Simulation summary

crystal & symmetry & method & cell volume per atom [Å3/atom] & expt. \\
\hline
VPt3 & Pm-3m & DFT-LDA & 14.2 & volume 14.59 Å³/atom (diffraction) \\
orthorhombic Be$_{3}$Li$_{4}$O$_{5}$ & Imm2, #44 & DFT (r2SCAN) & 7.4 & - \\
orthorhombic Rh$_{2}$MgCaO$_{5}$ & Pbam, #55 & DFT (r2SCAN) & 10.7 & - \\
tetragonal GaFeCu$_{2}$Te$_{4}$ & I$\bar{4}$2m, #121 & r2SCAN+rVV10 & 26.5 & - \\
orthorhombic Cr$_{2}$NiO$_{4}$ & Imma, #74 & r2SCAN+U & 10.3 & Cr2NiO4 (I41/amd): volume 10.07 Å³/atom (diffraction) \\
rhombohedral Mn$_{2}$Ni$_{3}$GeO$_{8}$ & R3m, #160 & r2SCAN+U & 10.3 & - \\
monoclinic VCu$_{4}$O$_{4}$ & C2/m, #12 & r2SCAN+U & 11.1 & - \\
orthorhombic CuK$_{2}$P & Cmcm, #63 & optB86b-vdW & 25.5 & - \\